According to GGA-PBEsol, hexagonal WO$_3$ (#191) has a ΔE$_f$ of -2.19 eV per atom. As measured, WO3 (P21/c) has a formation enthalpy of -842.9 kJ/mol.
At the revPBE+D3(BJ) level, KNaBr3 (R-3c) shows a D(E) averaged from about 0.2 eV below to about 0.2 eV above E$_F$ of 1.272 states/eV per atom.
At the Stillinger-Weber (force field) level, rhombohedral Hg5 S1 Se4 (#160) (-2% uniaxial strain along [0001]) shows an average volume per atom of 27.3 Å^3/atom.
At the GW (G0W0@PBE) level, rhombohedral Cu3 K1 O2 (#166) (at 2.5 GPa) shows a calculated band gap E$_g$ of 2.66 eV.
At the rSCAN level, trigonal In2 Lu1 O6 Y1 (#156) (at 9 GPa) shows a calculated E$_g$^dir of 2.405 eV.
According to r2SCAN meta-GGA, CuGaSi (F-43m) (on the lattice of AgGaSi) has a D(E) averaged from about 0.2 eV below to about 0.2 eV above E$_F$ of 0.266 states/eV per atom and an avg. Fermi velocity v$_F$ of 9.117 10⁵ m/s.
At the PET-OMat-S (machine-learned potential) level, CdSiN2 (R3m) (on the lattice of ZnSiN2) (remark: without LO-TO splitting) shows a highest Γ-point phonon frequency of 1189 cm^-1.
According to DFT-LDA, monoclinic Ag2 Cu3 Pd1 Sn2 (#6) (-2.4% uniaxial strain along [100], other dimensions held) has a D(E) averaged from about 0.2 eV below to about 0.2 eV above E$_F$ of 0.296 states/eV per atom and a σ (uniaxial, tension positive) of -4.778 GPa.
According to GGA-PBEsol, trigonal F6 Hf1 Li2 (#162) (remark: without LO-TO splitting) has a highest Γ-point phonon frequency of 591 cm^-1.
According to GGA-PBE, 3C-SiC (F-43m) (+1.5% biaxial strain in the (110) plane) has a ρ of 3.090 g/cm3, a nearest-neighbor distance averaged over all atoms of 1.905 Å, a minimum first-shell distance around C of 1.905 Å, a d$_{max}$ from C to its first coordination shell of 1.921 Å and a strain along the (110) plane normal of -0.385 %. When unstrained SiC (3C, F-43m) is measured, the density is 3.21 g/cm³.
According to PBE+D3, tetragonal Cd1 Se5 Zn4 (#119) (-3% biaxial strain in the (100) plane) has an average volume per atom of 23.2 Å^3/atom.
At the DFT-LDA level, monoclinic In1 Se4 V1 (#14) (spins alternating (001) planes) shows a magnetic moment per atom of 0.00 μB/atom.